Crystal	Space group	Case	Method	Remark	Result	observed
WVCN	#166	-	r2SCAN	-	D(E) averaged from about 0.2 eV below to about 0.2 eV above E<sub>F</sub> 0.504 states/eV per atom	-
Al<sub>2</sub>Ni<sub>3</sub>Co	#10	-	PBEsol	-	D(E) averaged from about 0.2 eV below to about 0.2 eV above E<sub>F</sub> 0.823 states/eV per atom; DOS spin polarization near E<sub>F</sub> -35.61 %; shear modulus (VRH average) 75.02 GPa; E<sub>VRH</sub> 198.5 GPa; largest atomic spin magnetic moment 1.359 μ_B; ν (Hill average) 0.323	-
Sn<sub>2</sub>YAg	#123	on the lattice of MgYSn2	HSE06	-	D(E) averaged from about 0.2 eV below to about 0.2 eV above E<sub>F</sub> 0.353 states/eV per atom	-
InY<sub>2</sub>CaO	#123	-	rSCAN	-	D(E) averaged from about 0.2 eV below to about 0.2 eV above E<sub>F</sub> 0.418 states/eV per atom	-
SnInAuAg<sub>3</sub>	#156	on the lattice of Pd3AuInSn	N12	-	D(E) averaged from about 0.2 eV below to about 0.2 eV above E<sub>F</sub> 0.303 states/eV per atom	-
Y3C2	P-3m1	-	r2SCAN	-	D(E) averaged from about 0.2 eV below to about 0.2 eV above E<sub>F</sub> 0.325 states/eV per atom; isotropically averaged Drude plasma energy 2.025 eV; in-plane Drude plasma frequency 2.423 eV; ω<sub>p</sub> ∥ c 0.748 eV; mean ρ<sub>0</sub> × λ over crystal directions 39.68 10⁻¹⁶ Ω m²; ab-plane ρ × λ 27.76 10⁻¹⁶ Ω m²	-
WBaO<sub>3</sub>	#221	-	r²SCAN-L	-	D(E) averaged from about 0.2 eV below to about 0.2 eV above E<sub>F</sub> 0.357 states/eV per atom	-
AlNiRuTi	#216	-	r²SCAN+SOC	doubtful: the average over energy may be far from the value at the Fermi level itself, and can even change the other way	D(E) averaged from about 0.2 eV below to about 0.2 eV above E<sub>F</sub> 0.711 states/eV per atom	-
D019 SnNi<sub>3</sub>	-	-2.4% uniaxial strain along [1-100]	PBEsol	-	D(E) averaged from about 0.2 eV below to about 0.2 eV above E<sub>F</sub> 0.592 states/eV per atom; elastic strain energy 5.366 meV/atom; longitudinal stress in uniaxial tension (+) or compression (−) -5.769 GPa	-
Fe<sub>5</sub>ZrO<sub>3</sub>	#157	-	PBEsol+SOC	-	D(E) averaged from about 0.2 eV below to about 0.2 eV above E<sub>F</sub> 0.842 states/eV per atom; largest atomic spin magnetic moment 2.894 μ_B; largest magnitude of the atomic orbital moment μ<sub>L</sub> 0.063 μ_B	-
Fe<sub>2</sub>CaSi<sub>2</sub>	#139	+1% uniaxial strain along [100]	TPSS	-	D(E) averaged from about 0.2 eV below to about 0.2 eV above E<sub>F</sub> 0.719 states/eV per atom; DOS spin polarization near E<sub>F</sub> -39.90 %; largest atomic spin magnetic moment 1.637 μ_B	-
Al<sub>3</sub>PtTi<sub>2</sub>	#156	-	BLYP	-	D(E) averaged from about 0.2 eV below to about 0.2 eV above E<sub>F</sub> 0.612 states/eV per atom	-
WVP<sub>2</sub>	#26	-	LDA	-	D(E) averaged from about 0.2 eV below to about 0.2 eV above E<sub>F</sub> 0.577 states/eV per atom	-
ordered InSn<sub>0.5</sub>Ge<sub>0.5</sub>S<sub>2</sub>	#10	-	mBEEF	-	D(E) averaged from about 0.2 eV below to about 0.2 eV above E<sub>F</sub> 0.371 states/eV per atom	-
NbTa<sub>2</sub>	#129	-	PBEsol	-	D(E) averaged from about 0.2 eV below to about 0.2 eV above E<sub>F</sub> 1.392 states/eV per atom	-
AgLaRu₂Ge₂	P4mm	-	rev-vdW-DF2	-	D(E) averaged from about 0.2 eV below to about 0.2 eV above E<sub>F</sub> 0.327 states/eV per atom	-
Ga<sub>7</sub>Ag	#225	-	HSE06	-	D(E) averaged from about 0.2 eV below to about 0.2 eV above E<sub>F</sub> 0.267 states/eV per atom	-
Au3Zn	Cmmm	on the lattice of Au3Ag	HSE06	-	D(E) averaged from about 0.2 eV below to about 0.2 eV above E<sub>F</sub> 0.208 states/eV per atom	-
IrTi	#65	-	r2SCAN	-	D(E) averaged from about 0.2 eV below to about 0.2 eV above E<sub>F</sub> 0.648 states/eV per atom; average v<sub>F</sub> 3.723 10⁵ m/s	-
Cu<sub>2</sub>AuMg	#119	-	LDA+SOC	-	D(E) averaged from about 0.2 eV below to about 0.2 eV above E<sub>F</sub> 0.305 states/eV per atom; average v<sub>F</sub> 10.50 10⁵ m/s	-
Ni<sub>2</sub>BaAs<sub>2</sub>	#12	-	r2SCAN	-	D(E) averaged from about 0.2 eV below to about 0.2 eV above E<sub>F</sub> 0.619 states/eV per atom; isotropically averaged Drude plasma energy 4.100 eV; mean ρ<sub>0</sub> × λ over crystal directions 13.88 10⁻¹⁶ Ω m²	Ni2BaAs2 (I4/mmm): plasma energy = 4.67 eV (single crystal, in the basal plane, 300 K, reflectance)
NbO	#129	-	PBEsol	-	D(E) averaged from about 0.2 eV below to about 0.2 eV above E<sub>F</sub> 0.706 states/eV per atom; average v<sub>F</sub> 3.666 10⁵ m/s	-
AuCaAs	#109	-	mBEEF	-	D(E) averaged from about 0.2 eV below to about 0.2 eV above E<sub>F</sub> 0.274 states/eV per atom	-
PbZnLa	#186	-	optPBE-vdW	-	D(E) averaged from about 0.2 eV below to about 0.2 eV above E<sub>F</sub> 0.746 states/eV per atom	-
MgTi<sub>2</sub>	#139	-	MS0	-	D(E) averaged from about 0.2 eV below to about 0.2 eV above E<sub>F</sub> 0.582 states/eV per atom; average v<sub>F</sub> 2.547 10⁵ m/s	-
CdZrNAs	#166	on the lattice of ThCdNAs	LDA	-	D(E) averaged from about 0.2 eV below to about 0.2 eV above E<sub>F</sub> 0.167 states/eV per atom	-
In<sub>2</sub>Cu<sub>3</sub>	#164	on the lattice of Ag3In2	PBEsol	-	D(E) averaged from about 0.2 eV below to about 0.2 eV above E<sub>F</sub> 0.303 states/eV per atom; isotropically averaged Drude plasma energy 6.043 eV; in-plane Drude plasma frequency 6.256 eV; ω<sub>p</sub> ∥ c 5.594 eV; mean ρ<sub>0</sub> × λ over crystal directions 13.70 10⁻¹⁶ Ω m²; ab-plane ρ × λ 12.76 10⁻¹⁶ Ω m²	-
HfAg	Pmma	-	r²SCAN+SOC	-	D(E) averaged from about 0.2 eV below to about 0.2 eV above E<sub>F</sub> 0.915 states/eV per atom; average v<sub>F</sub> 3.637 10⁵ m/s	-
HfTiSe2Te2	Pm	+0.5% biaxial strain in the (100) plane	r²SCAN+D3(BJ)	-	D(E) averaged from about 0.2 eV below to about 0.2 eV above E<sub>F</sub> 0.278 states/eV per atom; elastic strain energy 0.408 meV/atom; mean in-plane stress (negative in compression) 0.562 GPa	-
AlMoV<sub>4</sub>	#123	at 2 GPa	LAK	-	D(E) averaged from about 0.2 eV below to about 0.2 eV above E<sub>F</sub> 0.765 states/eV per atom	-
Ir5CuAl4	P4/mmm	on the lattice of Ni5CuAl4	SCAN	-	D(E) averaged from about 0.2 eV below to about 0.2 eV above E<sub>F</sub> 0.237 states/eV per atom	-
TaPt	Cmcm	+1.5% biaxial strain in the (010) plane	BEEF-vdW	-	D(E) averaged from about 0.2 eV below to about 0.2 eV above E<sub>F</sub> 0.966 states/eV per atom; average v<sub>F</sub> 3.188 10⁵ m/s; elastic strain energy 7.406 meV/atom; mean in-plane stress (negative in compression) 4.669 GPa	-